Computed values

With r2SCAN, we obtain for SrMgSSe [R3m, #160] a static ε$_r$ of 13.6.
Calculations on ScCu4Ga [Cmmm] (on the lattice of YCu4Ga) with vdW-DF2 yield a calculated bandgap of 0.00 eV.
With PET-OMat-S (machine-learned potential), we obtain for TaNb$_3$TiN$_5$ [P3m1, #156] (remark: without LO-TO splitting) a highest phonon wavenumber at q = 0 (without LO–TO splitting) of 646 1/cm.
Calculations on Ga$_3$P$_2$Sb [Imm2, #44] with r2SCAN yield a bulk elastic modulus of 74 GPa.
Calculations on FrYSe$_2$ [R-3m, #166] with r2SCAN+D3(BJ)-ATM (remark: without LO-TO splitting) yield a highest phonon wavenumber at q = 0 (without LO–TO splitting) of 205 1/cm.
Experiment gives unstrained SiS2 (bulk chain structure of edge-sharing tetrahedra, Ibam) a highest zone-centre phonon of 630 cm⁻¹ (Raman). With PET-OMat-S (machine-learned potential), we obtain for tetragonal SiS2 [I-42d] (-0.5% uniaxial strain along [100]) (remark: without LO-TO splitting) a highest phonon wavenumber at q = 0 (without LO–TO splitting) of 528 1/cm.
Calculations on HfMoS$_3$Te [P3m1, #156] with r2SCAN+D3(BJ) yield a unit-cell edge length a of 3.367 Å, a cell length c of 13.00 Å, a D$_{calc}$ of 6.482 g/cc, an avg. NN distance r$_{NN}$ of 2.533 Å, a minimum first-shell distance around S of 2.451 Å and a maximum first-shell S–neighbour separation r$_{max}$ of 2.467 Å.
With PBEsol, we obtain for TiIrRhAl [I-4m2, #119] a formation enthalpy of -1.00 eV per atom.
With TPSS, we obtain for Ir2As2TeSe [P21] a harmonic average of the effective mass of holes over crystal directions of 0.381 m_0.
Calculations on Rb$_2$MgGeTe$_4$ [I-42m, #121] ((100) in-plane biaxial strain of +1.6%, no out-of-plane cell relaxation) with HSE06 yield a calculated minimum direct energy gap of 1.767 eV.
With r2SCAN, we obtain for HfTiAu$_2$ [P4mm, #99] (at a pressure of 7.5 GPa) an atomic volume of 17.3 Å3/atom.
With GFN1-xTB (tight binding), we obtain for rutile (TiO$_2$) (+5.4% [110]/[001] shear strain) an E(ε) − E(0) of 8.697 meV atom⁻¹ and a shear stress τ of 5.597 GPa.